Benchmark for UAuGe (P63/mmc)

Volume. Calculations give 22.16 Å³/atom with DFT (r2SCAN). Measurements give 21.16 Å³/atom (diffraction).